Relaxed structures from a DFT study of interstitial Pd in CaF2 (Fm-3m)

They can include metastable forms and reference structures, such as a clean host or a free molecule. Learned potentials proposed many of the starting structures, and made any amorphous part.

A periodic cell (Ca20F40Pd, charge +1, net moment 1 μB), relaxed in DD-RSH-CAM with forces of up to 0.13 eV/Å left:
61
Lattice="-2.7192 5.4383 8.1575 8.1575 5.4383 2.7192 -8.1575 5.4383 -2.7192" pbc="T T T"
F -6.792 6.792 -1.371
F -4.07 6.803 -1.352
F -4.068 4.089 -1.317
Ca -2.722 2.719 0
Ca -5.425 5.429 0.006
Ca -0.012 5.437 -0.001
Ca -2.723 8.157 0
F -1.356 4.077 1.329
F -1.357 6.79 1.349
F 1.353 6.792 1.327
F -4.072 4.073 1.369
F 1.36 4.083 1.391
F 4.07 4.085 1.369
F -6.783 6.717 1.353
F -4.063 6.798 1.36
F 4.069 6.798 1.39
F -4.114 9.509 1.357
F -1.374 9.509 1.351
F 1.348 9.522 1.371
Ca -0.032 2.686 2.55
Ca -2.723 5.438 2.704
Ca 2.725 5.438 2.72
Ca 8.139 5.447 2.712
Ca -0.018 8.145 2.7
Pd -8.16 8.156 2.719
Ca -2.729 10.865 2.7
Ca -5.272 8.126 2.762
F -1.43 4.094 4.046
F 6.781 6.785 4.036
F -1.391 12.215 4.002
F -4.033 6.788 4.095
F -1.359 6.819 4.075
F 1.359 6.75 4.058
F 4.075 6.786 4.082
F -4.055 9.521 4.086
F -1.359 9.496 4.071
F 1.37 9.451 4.06
F -9.538 9.595 4.085
F -4.108 12.23 4.071
F 1.268 3.982 4.172
F -6.773 9.537 4.155
Ca 2.72 8.143 5.417
Ca 0.029 10.695 5.407
Ca -2.891 13.626 5.395
Ca -0.035 5.62 5.47
Ca -2.726 8.17 5.46
Ca -5.435 10.886 5.457
F -1.275 12.33 6.704
F -4.092 6.802 6.789
F 1.353 6.818 6.805
F -1.376 6.862 6.816
F -4.081 9.527 6.795
F 1.353 9.496 6.801
F 4.027 9.525 6.781
F -1.364 9.563 6.818
F -4.049 12.243 6.801
F 1.426 12.22 6.832
Ca 0.012 8.168 8.177
Ca 2.718 10.875 8.173
Ca 0.026 13.627 8.325
F 4.057 9.516 9.517

A periodic cell (Ca20F40Pd, charge -1, atomic moments summing to 0.6 μB), relaxed in r2SCAN with forces of up to 0.13 eV/Å left:
61
Lattice="-2.7192 5.4383 8.1575 8.1575 5.4383 2.7192 -8.1575 5.4383 -2.7192" pbc="T T T"
F -6.82 6.834 -1.399
Ca -5.444 5.367 -0.075
Ca -2.751 8.158 -0.077
Ca -2.803 2.747 -0.016
F -1.358 4.099 1.275
F 1.347 4.067 1.291
F 1.277 6.668 1.274
F -6.818 6.835 1.323
F -4.114 6.833 1.285
F -1.372 6.842 1.272
F -4.102 9.499 1.304
F -1.398 9.537 1.288
F 1.253 9.639 1.262
F -3.987 4.214 1.364
Ca -2.691 5.516 2.649
Ca 0.091 8.202 2.629
F 2.781 8.196 2.644
Ca -0.003 2.752 2.667
Ca 2.726 5.48 2.695
Ca -5.479 8.168 2.669
Ca -2.704 10.836 2.668
F -1.389 4.128 3.94
F -4.145 12.204 3.937
F 1.355 4.108 3.994
F -4.082 6.803 4.005
F 1.306 6.779 4.026
F -1.358 6.877 3.98
F 6.768 6.855 4.046
F -4.064 9.507 4.01
F -1.351 9.541 4.025
F -6.745 9.585 3.96
F -1.393 12.245 4.003
F 4.159 6.713 4.104
Pd -9.341 9.232 4.072
F 1.269 9.643 4.081
Ca 2.703 8.194 5.195
Ca -2.884 13.523 5.229
Ca 0.029 5.561 5.31
Ca -5.464 10.915 5.311
Ca -2.723 8.187 5.375
Ca -0.024 10.944 5.424
F -4.075 6.854 6.717
F -1.38 6.872 6.722
F 1.357 6.881 6.7
F -4.075 9.532 6.709
F -1.365 9.537 6.736
F 1.353 9.548 6.725
F 4.046 9.509 6.668
F -6.659 9.606 6.675
F -6.833 12.231 6.724
F -4.139 12.236 6.692
F -1.438 12.19 6.727
F 1.347 12.271 6.832
Ca 2.751 10.832 8.046
Ca -2.818 5.557 8.12
Ca -0.011 8.166 8.091
Ca -2.77 10.86 8.071
Ca 0.165 13.428 8.532
F 4.003 9.524 9.429
F 1.321 9.474 9.451
F 1.556 12.023 9.53
